{"formula": "Lu3NTe3", "sg": "P-62m, no. 189", "xc": "HSE06", "calculated VBM–CBM gap [eV]": 0.67}
{"formula": "Li2SbVO6", "sg": "R-3, no. 148", "case": "in the unit cell of Li2SbNbO6", "xc": "PBEsol", "calculated VBM–CBM gap [eV]": 1.47}
{"formula": "WCr3O8", "sg": "Pm, no. 6", "xc": "r²SCAN+rVV10", "calculated VBM–CBM gap [eV]": 0.00}
{"formula": "PbZrO3", "sg": "P4mm, no. 99", "xc": "B3LYP", "calculated VBM–CBM gap [eV]": 3.67}
{"formula": "TiSnS2Se2", "sg": "P3m1, no. 156", "xc": "HSE06", "remark": "doubtful: the step to a band edge, which was taken from another method's bands, may not hold here", "calculated VBM–CBM gap [eV]": 0.66}
{"formula": "ScInGaAlS6", "sg": "R3", "xc": "GW (G0W0@PBE)", "calculated VBM–CBM gap [eV]": 2.56}
{"formula": "theta-Al2O3", "sg": "C2/m, no. 12", "case": "ε_biax = +3% in the (001) plane", "xc": "WC", "calculated VBM–CBM gap [eV]": 4.18, "measured": "unstrained Al2O3 (θ, C2/m): band gap = 7.4 eV"}
{"formula": "Zr2SnTiO8", "sg": "I-42m, no. 121", "xc": "HSEsol", "calculated VBM–CBM gap [eV]": 3.54}
{"formula": "Ga3PSb2", "sg": "Imm2, no. 44", "xc": "LDA", "calculated VBM–CBM gap [eV]": 0.17}
{"formula": "BaSrOSe", "sg": "P4/mmm, no. 123", "xc": "LDA", "calculated VBM–CBM gap [eV]": 1.58}
{"formula": "LiMo3S6", "sg": "P-3m1, no. 164", "case": "in the unit cell of LiMo3Se6", "xc": "r²SCAN+rVV10", "calculated VBM–CBM gap [eV]": 0.00}
{"formula": "SnSiO4", "sg": "P21", "case": "at 4.5 GPa", "xc": "RPBE+D3", "calculated VBM–CBM gap [eV]": 2.41}
{"formula": "PtNi5Al2", "sg": "R-3m, no. 166", "case": "under 2 GPa", "xc": "PBE", "calculated VBM–CBM gap [eV]": 0.00}
{"formula": "CoIr3Ni2Si3", "sg": "P3m1, no. 156", "xc": "LDA", "calculated VBM–CBM gap [eV]": 0.00}
{"formula": "Li2SnN2", "sg": "P-3m1, no. 164", "case": "shear strain of +2.25% between the [0001] and [1-100] directions", "xc": "PBE0", "calculated VBM–CBM gap [eV]": 3.89}
{"formula": "zinc blende AlAs", "sg": "F-43m, no. 216", "xc": "GW (G0W0@PBE)", "calculated VBM–CBM gap [eV]": 2.12, "measured": "band gap = 2.16 eV"}
{"formula": "perovskite-type YRh3B", "case": "ε_biax = +4.5% in the (110) plane", "xc": "PBE", "calculated VBM–CBM gap [eV]": 0.00, "measured": "unstrained YRh3B (Pm-3m): band gap = 0 eV (a metal, no gap)"}
{"formula": "ordered EuSe0.5Te0.5", "sg": "R-3m, no. 166", "xc": "PBE", "calculated VBM–CBM gap [eV]": 0.00}
{"formula": "In2Ga2P2SbAs", "sg": "P1", "xc": "r2SCAN", "calculated VBM–CBM gap [eV]": 0.24}
{"formula": "Na2FBr", "sg": "Pmmn, no. 59", "xc": "PBE", "calculated VBM–CBM gap [eV]": 3.26}
{"formula": "BiSbTe3", "sg": "P2_1/m, no. 11", "case": "ε_biax = -1% in the (001) plane", "xc": "HSE03", "calculated VBM–CBM gap [eV]": 0.42}
{"formula": "wurtzite InP", "sg": "P63mc", "xc": "PBE0", "calculated VBM–CBM gap [eV]": 2.37, "measured": "InP (P63mc): band gap = 1.42 eV (nanostructure, 300 K, photoluminescence)"}
{"formula": "ordered Mg0.6Zn0.4O", "sg": "C2/m, no. 12", "case": "under uniaxial strain of +3% in the [001] direction, other dimensions fixed", "xc": "PBEsol", "calculated VBM–CBM gap [eV]": 2.27}
{"formula": "ZnSn3O4", "sg": "P4mm", "xc": "LDA", "calculated VBM–CBM gap [eV]": 1.09}